{"formula": "Rb2ScAgBr6", "sg": "P4/mmm", "case": "P4/mmm order with 67% unlike pairs", "xc": "TPSS", "remark": "doubtful: it includes the strain energy of another functional's geometry", "energy relative to the Fm-3m order [meV/atom]": 16.41}
{"formula": "CuPt-ordered Ga₂AsSb", "xc": "DFT (PBEsol)", "lattice constant a [Å]": 4.167, "lattice constant c [Å]": 20.44, "density [g/cm³]": 5.447, "mean distance to the nearest neighbour [Å]": 2.503, "shortest distance from As to its first shell of neighbours [Å]": 2.450, "longest distance from As to its first shell of neighbours [Å]": 2.522}
{"formula": "monoclinic Mg₂Cd₃Co₃O₈ (magnesium cadmium cobalt oxide)", "sg": "Pm", "xc": "DFT-LDA", "remark": "not the ground state", "density of states within about 0.4 eV of the Fermi level [states/eV per atom]": 0.558, "spin polarisation near the Fermi level [%]": -75.61, "largest spin moment on one atom [μB]": 2.467}
{"formula": "wurtzite boron monophosphide", "xc": "PET-OMat-S (machine-learned potential)", "remark": "without LO-TO splitting", "top optical phonon [cm⁻¹]": 799, "lab value": "BP (zinc blende, F-43m): highest zone-centre phonon 794 cm⁻¹ (300 K, Raman scattering)"}
{"formula": "α-quartz germanium(IV) oxide", "sg": "P3₂21", "xc": "DFT (PBE)", "volume [Å³ per atom]": 14, "lab value": "volume 13.54 Å³/atom (298 K, diffraction)"}
{"formula": "trigonal WZrS₃Se", "sg": "P3m1", "case": "under biaxial strain of -2.4% in the (0001) plane", "xc": "GFN1-xTB (tight binding)", "remark": "doubtful: it relaxed to a cell whose proportions differ from the given one's by over 8%", "calculated band gap [eV]": 0.0}
{"formula": "rhombohedral In₃GaPAs₃", "sg": "R3m", "xc": "optB88-vdW", "calculated band gap [eV]": 0.0}
{"formula": "hexagonal Ta₃Ni₃Ge₂Si", "sg": "P-6", "xc": "DFT (PBEsol)", "density [g/cm³]": 11.97, "mean distance to the nearest neighbour [Å]": 2.438, "lattice constant a [Å]": 6.204, "lattice constant c [Å]": 3.712, "mean distance from the Ni site to its 12 nearest neighbours [Å]": 2.688}